First-principles data

Q: What does PET-OMat-S (machine-learned potential) give for Ti2MnPd3Cd2 in Fmmm?
A: The volume is 16 Å³ per atom.

Task: estimate the GGA-PBEsol result for Zr3ZnP in Cmcm.
Answer: volume 19 Å³ per atom

Q: What does r²SCAN give for AlZnNi4Zr2 in P-3m1?
A: The volume is 14 Å³ per atom.

Task: estimate the N12 result for Ni3Zr2 in Cmce.
Answer: volume 15 Å³ per atom

Task: estimate the BEEF-vdW result for Ag4CuS2 in R-3m.
Answer: volume 19 Å³ per atom

Experiment gives ErNa3Cl6 (P21/c) a volume of 25.21 Å³/atom (diffraction).
Q: What does GGA-PBEsol give for ErNa3Cl6 in P2_1/c?
A: The volume is 24 Å³ per atom.

Task: estimate the GGA-PBEsol result for AlGaRh2Ta2 in Amm2 (remark: doubtful: it relaxed to a cell whose proportions differ from the given one's by over 8%).
Answer: volume 15 Å³ per atom

Task: estimate the PET-MAD-S 1.6 (machine-learned potential) result for LiNaBa2Te2F2 in P-4m2.
Answer: volume 26 Å³ per atom

In experiments on PdHfSi (Pnma), the volume is 16.05 Å³/atom (diffraction).
Q: What does r²SCAN give for PdHfSi in Pnma?
A: The volume is 16 Å³ per atom.

Task: estimate the r2SCAN+D3(BJ) result for SnPd3Mg2 in P-3m1.
Answer: volume 16 Å³ per atom

Q: What does r²SCAN give for Ti2CaSrF12 in R-3m?
A: The volume is 12 Å³ per atom.

Q: What does r²SCAN give for Ni2AuIn in P6mm?
A: The volume is 16 Å³ per atom.

Task: estimate the PET-MAD-S 1.6 (machine-learned potential) result for Hg2SiTe4 in I-42m.
Answer: volume 35 Å³ per atom

Experimentally, RbVO3 (Pbcm) has a volume of 17.18 Å³/atom (diffraction).
Task: estimate the GGA-PBEsol result for RbVO3 in Pbcm.
Answer: volume 17 Å³ per atom

As measured, ScNa3F6 (P21/c) has a volume of 13.20 Å³/atom (diffraction).
Q: What does GGA-PBEsol give for monoclinic ScNa3F6?
A: The volume is 13 Å³ per atom.

Q: What does GGA-PBEsol give for CoCu in P4/nmm?
A: The volume is 11 Å³ per atom.